* Tl2TeI6 (P21/c, monoclinic): HSEsol theoretical E_g (direct) 2.26 eV; vs experiment: optical gap 1.47 eV (optical)
* orthorhombic GeS (Pnma, orthorhombic), cell and ions relaxed in r2SCAN+rVV10: QSGW theoretical E_g (direct) 2.08 eV; vs experiment: smallest direct gap 1.7 eV (single crystal, 20 K, photoreflectance)
* CsYCdSe3 (Cmcm, orthorhombic): r²SCAN0 theoretical E_g (direct) 4.12 eV; vs experiment: optical gap 2.54 eV (for light along the 11.1 Å axis, at an unstated temperature, by optical absorption, on a single crystal)
* monoclinic Ga2Se3, geometry optimized with r2SCAN: B3LYP theoretical E_g (direct) 2.36 eV; vs experiment: band gap 2.28 eV (optical absorption edge)
* scheelite-type CaMoO4, geometry optimized with r2SCAN: an optimally tuned hybrid with spin-orbit coupling theoretical E_g (direct) 5.61 eV; vs experiment: band gap 3.79 eV (tetragonal scheelite, powder, UV-vis diffuse reflectance)
* Cs3Bi2I6Cl3 (P-3m1, trigonal), cell and ions relaxed in r2SCAN+rVV10: r²SCAN0 theoretical E_g (direct) 3.51 eV; vs experiment: optical gap 2.07 eV
* chalcopyrite CdSnAs2 (I-42d): HSE06 theoretical E_g (direct) 0.25 eV; vs experiment: band gap 0.26 eV (chalcopyrite)
* Mn2ZnAs2 (P-3m1, trigonal): HSE06+D3 (remark: D3 may have made this false) theoretical E_g (direct) 1.30 eV
* alpha-Al2O3: AM05 theoretical E_g (direct) 6.12 eV; vs experiment: band gap 8.8 eV (α, 300 K)
* antifluorite K2Se: RPBE theoretical E_g (direct) 2.25 eV
* orpiment (As2S3), cell and ions relaxed in r2SCAN+rVV10: QSGW theoretical E_g (direct) 3.61 eV; vs experiment: As2S3 (phase not stated): smallest direct gap 2.9 eV (single crystal, 10 K, strong direct-transition edge, optical absorption)
* alpha-CaB4O7: HSE06 theoretical E_g (direct) 7.49 eV
* HgCl2 (Pnma, orthorhombic), cell and ions relaxed in r2SCAN+rVV10: an optimally tuned hybrid with spin-orbit coupling theoretical E_g (direct) 5.57 eV; vs experiment: band gap 4.4 eV
* nine-layer rhombohedral BaRuO3: HSE06 theoretical E_g (direct) 0.93 eV
* BiMg2VO6 (Pnma, orthorhombic): r²SCAN+rVV10 theoretical E_g (direct) 3.67 eV
* Cs2ZnGe3S8 (P21/c): optB88-vdW (remark: it relaxed far from the starting structure) theoretical E_g (direct) 1.95 eV
* rock-salt MnO: r²SCAN+D4 theoretical E_g (direct) 2.36 eV
* CdFe2O4 spinel ferrite: r²SCAN+U theoretical E_g (direct) 2.45 eV; vs experiment: CdFe2O4 (alloy, Fd-3m): smallest direct gap 2.1 eV (film, 130 nm, optical absorption)
* Bi2ZnB2O7 (Pba2, orthorhombic), geometry optimized with r2SCAN: G0W0@PBE theoretical E_g (direct) 4.31 eV
* CaWO4 (I41/a, tetragonal), geometry optimized with r2SCAN: r²SCAN0 theoretical E_g (direct) 6.78 eV
* Ba4Ge3S9Cl2 (P63), on the r2SCAN+rVV10 structure: HSE06 with spin-orbit coupling theoretical E_g (direct) 3.80 eV; vs experiment: band gap 2.91 eV (hexagonal)
* KTP-type RbTiO(PO4): HSE06+D3 theoretical E_g (direct) 4.93 eV; vs experiment: optical gap 3.44 eV (along a, polarized transmission)
* triclinic CuWO4, geometry optimized with r2SCAN: r²SCANh theoretical E_g (direct) 2.79 eV
* rock-salt BaTe, cell and ions relaxed in r2SCAN+rVV10: QSGW theoretical E_g (direct) 3.93 eV